Formula	Symmetry	Case	Theory	Mean atomic volume [A^3/atom]	experimental value
SnCd4STe2Se2	C2/m, monoclinic	-	SevenNet-0 (machine-learned potential)	26	-
CoNi3	P-6m2	+1% biaxial strain in the (0001) plane	r2SCAN	11	-
In2Co	Cmc2_1, orthorhombic	under 7.5 GPa	r2SCAN	19	In2Co (Fddd) at ambient pressure: volume 18.46 Å³/atom (diffraction)
TiInTlKCl6	R3, rhombohedral	(11-20) biaxial strain, ε = +2%	HSE06	32	-
TiMnAgS4	Imma, orthorhombic	-	r2SCAN	20	-
Cu9Ag2Eu	P6_3/mmc, hexagonal	-	PBE+U	15	-
CuBi3SiSe7	P6_3, hexagonal	-	PBEsol	25	-
Ga4Cu8Mn2TiHf	I4/mmm, tetragonal	-	PET-OMat-S (machine-learned potential)	14	-